When K<sub>2</sub>AgRhF<sub>6</sub> in Fm-3m, cubic is calculated with r²SCAN, the static dielectric constant is 13.6.

When ordered Hg<sub>0.25</sub>Cd<sub>0.75</sub>Te in I-42m, tetragonal is calculated with r²SCAN, the atomic volume is 35.3 Å3/atom.

When Sr<sub>2</sub>PdAuN in P4/mmm, tetragonal is calculated with HSE12, the lowest Γ-point phonon frequency excluding acoustic modes (imaginary reported as negative) is -141.6 1/cm.

We ran r²SCAN on Ba3Sr3S2Se4 in C2 and found that its atomic volume is 32.6 Å3/atom.

When AlB2-type HfB2 in P6/mmm (-3% uniaxial strain along [11-20]) is calculated with PET-OMAD-S (machine-learned potential), the atomic volume is 9.6 Å3/atom. In the lab, unstrained HfB2 (P6/mmm) shows a volume of 9.90 Å³/atom (diffraction).

We ran PET-OMAD-S (machine-learned potential) on RbMgAuTe<sub>2</sub> in Cmme, orthorhombic and found that its atomic volume is 32.9 Å3/atom.

When ordered Hf<sub>0.5</sub>Zr<sub>0.5</sub>O<sub>2</sub> in P-4m2, tetragonal (sheared by +3% between the [001] and [110] axes) is calculated with vdW-DF-cx, the calculated E<sub>g</sub>^dir is 4.225 eV.

We ran r2SCAN0 on ordered InP<sub>0.4</sub>As<sub>0.6</sub> in Cm, monoclinic (1.5 GPa) and found that its atomic volume is 26.3 Å3/atom.